Sr3Nb2O8 (space group R-3m) was studied in PET-MAD-S 1.6 (machine-learned potential) (remark: without LO-TO splitting), where its ω_max(Γ) equals 861 1/cm.
MnFe2Pt4Ni5 (space group Pmm2) was studied in PET-OMat-S (machine-learned potential), where its Hill-averaged shear modulus G_H equals 94.82 GPa, its Young's modulus (Voigt–Reuss–Hill average) equals 241.3 GPa, its Poisson's ratio ν_H in the Hill approximation equals 0.273, its polycrystalline longitudinal sound velocity equals 4.748 km s⁻¹, its polycrystalline transverse sound velocity equals 2.655 km s⁻¹ and its θ_D^el equals 376.6 K.
Within r2SCAN+rVV10, Sr2InVO6 (space group P4/mmm) is found to have a density of states N(E) averaged over approximately E_F ± 0.2 eV of 0.076 states/eV per atom.
Within GGA-PBE, Ta2WCo9 (space group R3m) (+0.75% uniaxial strain along [0001]) is found to have a density of states N(E) averaged over approximately E_F ± 0.4 eV of 0.948 states/eV per atom.
Within DFT-LDA, Nb3MoS8 (space group P-6m2) (remark: doubtful: it includes the strain energy of another functional's geometry) is found to have an enthalpy of formation of -1.2 eV/atom.
MoSi2-type Au2Al was studied in SevenNet-0 (machine-learned potential), where its V/N equals 17 A^3/atom.
Zn2SnGeO6 (space group R3) was studied in GGA-PBE, where its length of lattice vector a equals 5.215 Å, its length of lattice vector c equals 13.76 Å, its theoretical density equals 6.427 g/cc, its nearest-neighbor distance averaged over all atoms equals 1.965 Å, its minimum distance from Zn to its nearest neighbors equals 2.000 Å and its longest center-to-vertex distance in the Zn coordination polyhedron equals 2.018 Å.
ordered Sn0.25Ge0.75O2 (space group Immm) (+1.2% uniaxial strain along [010]) was studied in rigid-ion Morse (force field), where its V/N equals 10 A^3/atom.
Within GGA-PBE, ordered Ta0.5Nb0.5P (space group Imm2) (+3% shear strain between [010] and [001]) is found to have a total energy per atom referenced to zero strain of 4.492 meV atom⁻¹ and a shear stress component of 3.127 GPa.
Within r2SCAN+rVV10, Hf2GeTiO8 (space group P-42m) (remark: doubtful: it includes the strain energy of another functional's geometry) is found to have an enthalpy of formation of -3.3 eV/atom.
Within DFT-LDA, SbFeO2F2 (space group C2/c) (+1% biaxial strain in the (100) plane) is found to have a magnetization M of 0.0 μ_B/atom.
Mg3Cu2P2S (space group P4/mmm) was studied in PET-OMAD-S (machine-learned potential) (remark: without LO-TO splitting), where its ω_max(Γ) equals 359 1/cm.
Within SevenNet-l3i5 (machine-learned potential), Pb3HfTi2O9 (space group P4/mmm) (remark: without LO-TO splitting) is found to have an ω_max(Γ) of 702 1/cm.
Within GGA-PBEsol, ZnAl (space group Pm-3m) is found to have a density of states N(E) averaged over approximately E_F ± 0.2 eV of 0.357 states/eV per atom and a mean carrier speed at the Fermi energy of 16.69 10⁵ m/s.
Within r²SCAN, a sheet of ordered TiS1.5Se0.5 is found to have a calculated VBM–CBM gap of 0.7 eV.
Within PET-OMat-S (machine-learned potential), YScAlN3 (space group Cmmm) is found to have a bulk elastic modulus of 160 GPa.
Pb3Si7 (space group I-4m2) was studied in r²SCAN, where its V/N equals 26 A^3/atom.
Within PBE+D3(BJ), HfVPtSe6 (space group P3m1) (-1% biaxial strain in the (11-20) plane) is found to have a density of states N(E) averaged over approximately E_F ± 0.2 eV of 0.324 states/eV per atom, a near-E_F spin polarization of 63.22 %, a highest spin moment of any atom of 1.350 μ_B, a total energy per atom referenced to zero strain of 1.275 meV atom⁻¹ and an avg. in-plane stress (+ = tension) of -0.905 GPa.
Within GGA-PBE, Pb2ZnS2Te (space group I4mm) (at 1.5 GPa) is found to have a length of lattice vector a of 4.030 Å, a length of lattice vector c of 20.72 Å, a theoretical density of 6.628 g/cc, a nearest-neighbor distance averaged over all atoms of 2.716 Å, a minimum distance from S to its nearest neighbors of 2.289 Å and a longest center-to-vertex distance in the S coordination polyhedron of 2.983 Å.
Within SevenNet-l3i5 (machine-learned potential), ordered Ge0.25Si0.75 (space group P3m1) (at 8 GPa) is found to have a V/N of 20 A^3/atom.
Measurements on SiO2 (P42/mnm) find an optical gap of 8.75 eV (single crystal, 290 K, optical absorption threshold). Within GGA-PBEsol, stishovite (SiO2) is found to have a calculated VBM–CBM gap of 5.1 eV.
MgCdGa4O8 (space group F-43m) (+2% biaxial strain in the (001) plane, other dimensions held) was studied in GGA-PBE, where its nearest-neighbor distance averaged over all atoms equals 2.049 Å, its minimum distance from Mg to its nearest neighbors equals 2.074 Å and its longest center-to-vertex distance in the Mg coordination polyhedron equals 2.074 Å.
Within GGA-PBEsol, Mg2ZnO3 (space group I4/mmm) (-0.75% biaxial strain in the (001) plane) is found to have a static relative permittivity of 13.
Within TPSS, TaNb2SbO10 (space group Pm) (remark: doubtful: it includes the strain energy of another functional's geometry) is found to have an enthalpy of formation of -2.3 eV/atom.
Within DFT-LDA, AuTlCl4 (space group C2/m) (remark: doubtful) is found to have a density of states N(E) averaged over approximately E_F ± 0.2 eV of 0.269 states/eV per atom.
Within PBE+D3(BJ), ordered Mo0.5W0.5S2 (space group P-3m1) is found to have a V/N of 17 A^3/atom.
Within DFT-LDA, Mn2NiAu (space group P4/mmm) is found to have a density of states N(E) averaged over approximately E_F ± 0.2 eV of 0.832 states/eV per atom, a mean carrier speed at the Fermi energy of 3.336 10⁵ m/s, a near-E_F spin polarization of -59.26 % and a highest spin moment of any atom of 3.341 μ_B.
InGaAlP3 (space group Cm) (at 4 GPa) was studied in RPBE+D3 (remark: doubtful), where its electron band mass equals 0.36 m0.
Cr2NiCAs (space group Amm2) was studied in GGA-PBE, where its length of lattice vector a equals 7.350 Å, its lattice constant b equals 2.926 Å and its length of lattice vector c equals 10.48 Å.
β-Zr2N2S (-3% uniaxial strain along [1-100]) was studied in r²SCAN, where its electron band mass equals 0.42 m0.
Pb2AlTaO6 (space group P4/mmm) was studied in SevenNet-l3i5+D3(BJ) (machine-learned potential), where its Hill-averaged shear modulus G_H equals 99.69 GPa, its Young's modulus (Voigt–Reuss–Hill average) equals 252.3 GPa, its C11 equals 330.6 GPa, its C12 equals 106.3 GPa, its C13 equals 115.8 GPa and its C33 equals 278.8 GPa.
Within GGA-PBE, LiNiVO4 (space group Cmcm) is found to have a highest spin moment of any atom of 1.545 μ_B.